Task: estimate the PET-OMat-S (machine-learned potential) result for CoNi2CuAl4 [Pmmm].
Answer: ΔE$_{f}$ -0.53 eV/atom

Q: What does DFT (LDA) give for TaReSe4 [P2/m]?
A: The cell volume per atom is 19.8 Å³ per atom.

Task: estimate the DFT-PBE result for PdNi5GeSi5 [Pmm2].
Answer: electronic density of states near the Fermi level (within about 0.4 eV) 0.285 states/eV per atom

Q: What does DFT-PBEsol give for NiCu2Al [R-3m] (+2.25% uniaxial strain along [0001])?
A: The electronic density of states near the Fermi level (within about 0.2 eV) is 0.613 states/eV per atom, the average Fermi velocity is 4.447 10⁵ m/s, the energy relative to the unstrained structure is 4.158 meV atom⁻¹ and the tension-positive uniaxial stress is 5.030 GPa.

Task: estimate the revTPSS result for BiFe$_{2}$O$_{6}$Ti [R3] (+1.5% biaxial strain in the (0001) plane).
Answer: net magnetization 0.01 μB per atom

Q: What does WC give for LaSrBi [Imm2] (remark: doubtful: it includes the strain energy of another functional's geometry)?
A: The ΔE$_{f}$ is -0.69 eV/atom.

When unstrained BaTiO3 (P4mm) is measured, the band gap is 3.1 eV (bulk).
Q: What does hybrid DFT (HSE06) give for rhombohedral BaTiO3 [R3m] (-1.6% biaxial strain in the (0001) plane)?
A: The computed energy band gap is 3.92 eV.

Task: estimate the DFT-PBE result for AlInPSb [Pmm2].
Answer: cell volume per atom 28.2 Å³ per atom

Task: estimate the DFT-PBEsol result for Mg$_{3}$SSe$_{2}$ [P3m1].
Answer: cell volume per atom 24.9 Å³ per atom

Task: estimate the DFT (LDA) result for a two-dimensional crystal of Se$_{4}$SnZr.
Answer: electronic density of states near the Fermi level (within about 0.2 eV) 0.202 states/eV per atom and in-plane ⟨Y$_{2D}$⟩ 48.12 N/m

Task: estimate the AM05 result for TaSi3C4 [Pm] (at 3 GPa).
Answer: electronic density of states near the Fermi level (within about 0.2 eV) 0.309 states/eV per atom

Q: What does DFT-PBEsol give for Fe2PtMn [I4/mmm] (remark: not the ground state)?
A: The cell volume per atom is 12.8 Å³ per atom.

Task: estimate the rev-vdW-DF2 result for WMo3Te8 [P-6m2].
Answer: average electron effective mass 0.49 m₀

Task: estimate the MACE-MPA-0 (machine-learned potential) result for EuGe2-type calcium disilicide (-1.5% biaxial strain in the (11-20) plane).
Answer: energy relative to the unstrained structure 3.545 meV atom⁻¹ and ⟨σ$_{∥}$⟩ (tension positive) -1.823 GPa

Q: What does PBE+D3 give for aluminium chloride [C2/m] (+1.2% biaxial strain in the (001) plane)?
A: The computed smallest direct gap is 5.119 eV.

Task: estimate the DFT (LDA) result for BiSb$_{3}$Se$_{6}$ [R3m] (-1.5% biaxial strain in the (0001) plane).
Answer: cell volume per atom 25.6 Å³ per atom

Q: What does DFT (LDA) give for HfSSe [C2/m]?
A: The direction-averaged hole mass m$_{h}$ (harmonic mean) is 0.238 m₀.

In experiments on unstrained ZrSe3 (P21/m), the volume is 23.74 Å³/atom (diffraction).
Task: estimate the r2SCAN+D3(BJ) result for zirconium triselenide [P2$_{1}$/m] (+1.5% uniaxial strain along [100]).
Answer: cell volume per atom 24.2 Å³ per atom

Q: What does DFT (r2SCAN) give for SnGe [P63mc]?
A: The structural energy difference relative to the Imm2 form is -26.09 meV atom⁻¹.

Task: estimate the DFT-PBEsol result for Cr$_{2}$CuS$_{2}$Te$_{2}$ [Cm] (-0.75% biaxial strain in the (100) plane).
Answer: electronic density of states near the Fermi level (within about 0.4 eV) 0.341 states/eV per atom, degree of spin polarisation around E$_{F}$ 38.21 %, maximum site-projected spin moment 2.823 μ_B, energy relative to the unstrained structure 0.872 meV atom⁻¹ and ⟨σ$_{∥}$⟩ (tension positive) -0.884 GPa

Q: What does DFT-PBE give for zincblende chromium antimonide (remark: doubtful: it includes the strain energy of another functional's geometry)?
A: The structural energy difference relative to the P63/mmc form is 493.5 meV atom⁻¹.

Task: estimate the DFT-PBEsol result for ordered Ge$_{0.2}$Si$_{0.8}$ [R$\bar{3}$m] (+3.6% shear strain between [11-20] and [1-100]).
Answer: mean nearest-neighbor separation 2.352 Å, shortest Ge nearest-neighbour distance 2.368 Å and maximum first-shell bond length around germanium 2.402 Å

Task: estimate the DFT-PBE result for ordered CdSe$_{0.5}$Te$_{0.5}$ [R3m] (-1% biaxial strain in the (0001) plane).
Answer: energy relative to the unstrained structure 1.454 meV atom⁻¹ and ⟨σ$_{∥}$⟩ (tension positive) -0.716 GPa

Task: estimate the PET-OMat-S (machine-learned potential) result for CNNbZr [P4/mmm] (+2.4% biaxial strain in the (001) plane).
Answer: cell volume per atom 12.3 Å³ per atom

Task: estimate the PET-OMat-S (machine-learned potential) result for sodium germanate [Cmc2$_{1}$] (-1.5% biaxial strain in the (001) plane).
Answer: energy relative to the unstrained structure 2.280 meV atom⁻¹ and ⟨σ$_{∥}$⟩ (tension positive) -1.708 GPa

Q: What does HSE06@PBE give for ordered Ge$_{0.5}$Sn$_{0.5}$O$_{2}$ [P$\bar{4}$m2]?
A: The computed smallest direct gap is 2.461 eV.

Task: estimate the PET-MAD-S 1.6 (machine-learned potential) result for HfRu$_{4}$Si$_{4}$Sr [C2/m] (-0.8% biaxial strain in the (010) plane).
Answer: energy relative to the unstrained structure 1.823 meV atom⁻¹ and ⟨σ$_{∥}$⟩ (tension positive) -2.137 GPa

Task: estimate the DFT (LDA) result for InGaN2 [P3m1] (-0.75% biaxial strain in the (0001) plane) (remark: without LO-TO splitting).
Answer: highest Γ-point phonon frequency 674 cm-1

When MnPS3 (C2/m) is measured, the ordered moment is 4.43 μB (monoclinic layered, antiferromagnetic, for Mn, neutron powder diffraction).
Q: What does DFT (LDA) give for MnPS3 [C2/m]?
A: The maximum site-projected spin moment is 4.154 μ_B.

In experiments on TiN (phase not stated), the band gap is 0 eV (metallic, no gap).
Task: estimate the HSE06+SOC result for titanium mononitride [P6$_{3}$/mmc].
Answer: computed energy band gap 0.00 eV

Task: estimate the PBEsol+SOC result for SnGe3 [P3m1] (+0.8% biaxial strain in the (0001) plane).
Answer: electronic density of states near the Fermi level (within about 0.2 eV) 0.091 states/eV per atom, energy relative to the unstrained structure 1.357 meV atom⁻¹ and ⟨σ$_{∥}$⟩ (tension positive) 1.069 GPa

Q: What does DFT-PBE give for Hf$_{2}$O$_{8}$VZr [Pmm2]?
A: The density ρ is 7.946 g/cm^3, the mean nearest-neighbor separation is 2.027 Å, the lattice parameter a is 3.543 Å, the b-axis lattice constant is 3.546 Å, the unit-cell parameter c is 10.43 Å and the ⟨d⟩ from the V site to its 4 NNs is 1.982 Å.